Calculated properties

According to PBE, HfZrSn2O8 [P222] (remark: doubtful) has a hole mass (harmonic mean over directions) of 1.727 m_e. At the PBEsol level, ordered Ge1.5Sn1.5N4 [No. 5] shows a density of 6.304 g/cm³, a mean distance to the nearest neighbour of 1.890 Å, a lattice constant a of 9.978 Å, a lattice constant b of 7.179 Å, a lattice constant c of 6.975 Å and a β of the conventional cell of 133.7 °. At the PBE level, the (1 0 1) BiLa2O2 surface [No. 139] (film 7.7 angstroms in thickness) shows a surface energy of 0.84 J/m². At the LAK level, substitutional zinc on the copper site (site 1 of 2) in Cu3AsSe4 [No. 121] (1 of 12 replaced) (remark: doubtful: it includes the strain energy of another functional's geometry) shows a substitution energy of -0.77 eV. At the r2SCAN+rVV10 level, the (110) surface of CrFeRh2 [Pmmm] (4.2 Å film) (remark: doubtful) shows a work function of 4.72 eV. At the PBEsol level, the (0 1 0) InAlSc2N4 surface [No. 8] (film 6.3 angstroms in thickness) shows a surface energy of 2.21 J/m². According to LDA, M'-type yttrium tantalate has a volume of 11.8 Å³ per atom. Experimentally, it has a volume of 12.21 Å³/atom (diffraction). According to MACE-MPA-0 (machine-learned potential), Pd2Pt3 [No. 166] has a shear modulus (Hill average) of 58.25 GPa, a Young's modulus (Hill average) of 160.2 GPa, an elastic constant C11 of 324.0 GPa, an elastic constant C12 of 175.8 GPa, an elastic constant C13 of 153.3 GPa and an elastic constant C33 of 308.4 GPa. According to PBE, ordered Ta0.5Nb0.5N [No. 38] (at a (11-20) biaxial strain of +3%) has a lattice constant a of 5.766 Å, a lattice constant b of 2.926 Å and a lattice constant c of 5.309 Å. According to PBE, the (10-10) 2H-silicon carbide surface [No. 186] (film thickness: 5.4 Å, termination: H) has an ionization energy of 5.06 eV. According to r2SCAN, P substituting for C in Be2C [Fm-3m] (1 in 8) has a lattice constant a of 4.447 Å, a mean distance from the doped site to its 8 nearest neighbours of 2.087 Å and a change in volume per atom of 8.512 %. According to optB88-vdW, ordered ZnS0.2Se0.8 [No. 160] has a theoretical smallest direct gap of 1.290 eV. In the lab, ZnS0.2Se0.8 (P63mc) shows a band gap of 2.84 eV (nanostructure, UV-vis absorption edge).